DFT results

GeSiO₄ (space group Cmmm), under biaxial strain of +1% in the (001) plane by HSE06@PBE → calculated lowest direct bandgap 4.911 eV
potassium tantalum niobium oxide K₂TaNbO₆ (space group Pm) by PBE0@PBE → calculated lowest direct bandgap 4.735 eV
scandium gallium aluminum oxide ScGaAl₂O₆ (space group R3) by PBEsol → calculated lowest direct bandgap 4.148 eV
CaF2 (space group Fm-3m) by PBE0@PBE → calculated lowest direct bandgap 10.27 eV; vs lab value: smallest direct gap 12.1 eV (far-UV reflectance)
ZnLa2P2Te (space group P-6m2) by GW (G0W0 from PBEsol) → calculated lowest direct bandgap 2.374 eV
cadmium zinc selenide CdZnSe₂ (space group Pmn2₁), in the CdZnS₂ lattice by HSE06@PBE → calculated lowest direct bandgap 2.031 eV; vs lab value: unstrained CdZnSe2 (alloy, F-43m): band gap 2.1 eV (experimental value quoted from Adachi's 2009 compilation)
indium aluminum nitride In₅AlN₆ (space group Cm), external pressure of 2.5 GPa by HSE06@PBE → calculated lowest direct bandgap 1.172 eV
GeSi₄C₅ (space group I4̄m2), under biaxial strain of +2.4% in the (001) plane by GFN1-xTB (tight binding) → calculated lowest direct bandgap 2.213 eV
cerium zirconium oxide Ce₃ZrO₈ (space group C2/c) by r2SCAN0 → calculated lowest direct bandgap 4.723 eV
2H-CuInO₂ by LDA → calculated lowest direct bandgap 0.841 eV
SnGe₂Si₃N₈ (space group Pm) by PBE0@PBE → calculated lowest direct bandgap 4.778 eV
Sb₂SeTe₂, two-dimensional crystal by PBEsol → calculated lowest direct bandgap 0.849 eV